formula & symmetry & case & observed & functional & remark & result \\
\hline
YSc$_2$N$_3$ & I4/mmm, tetragonal & - & - & PW91 & without LO-TO splitting & highest optical phonon frequency at Γ 577 cm-1 \\
TaNb$_2$WO$_8$ & Cmm2, orthorhombic & - & - & DFT (r2SCAN) & - & density of electronic states g(E) within roughly 0.4 eV on either side of the Fermi level 0.383 states/eV per atom \\
Cs$_2$CuScCl$_6$ & P$\bar{3}$m1, trigonal & -1% (11$\bar{2}$0) biaxial strain & - & DFT-PBEsol & doubtful & directionally averaged hole effective mass (harmonic mean) 5.399 m_e \\
SrFe$_2$HfO$_6$ & R32, rhombohedral & - & - & SevenNet-0 (machine-learned potential) & - & lowest zone-center optical phonon frequency (negative if imaginary) -223.6 cm-1 \\
Re$_2$AgIn & P4/mmm, tetragonal & - & - & DFT-PBEsol & - & mean atomic volume 16.2 A^3/atom \\
GeSb$_2$Se$_2$Te$_2$ & Imm2, orthorhombic & - & - & DFT-PBEsol & - & mean atomic volume 28.7 A^3/atom \\
MgLa$_2$TiO$_6$ & R$\bar{3}$, rhombohedral & - & MgLa2TiO6 (P21/c): volume = 12.10 Å³/atom (diffraction) & revPBE & - & mean atomic volume 12.7 A^3/atom \\
ordered Ge$_{0.5}$Si$_{2.5}$N$_4$ & Pm, monoclinic & +3% biaxial (001) strain at constant perpendicular cell length & - & DFT-PBEsol & - & directionally averaged hole effective mass (harmonic mean) 1.058 m_e; strain energy 31.13 meV per atom; avg. in-plane stress (+ = tension) 14.73 GPa \\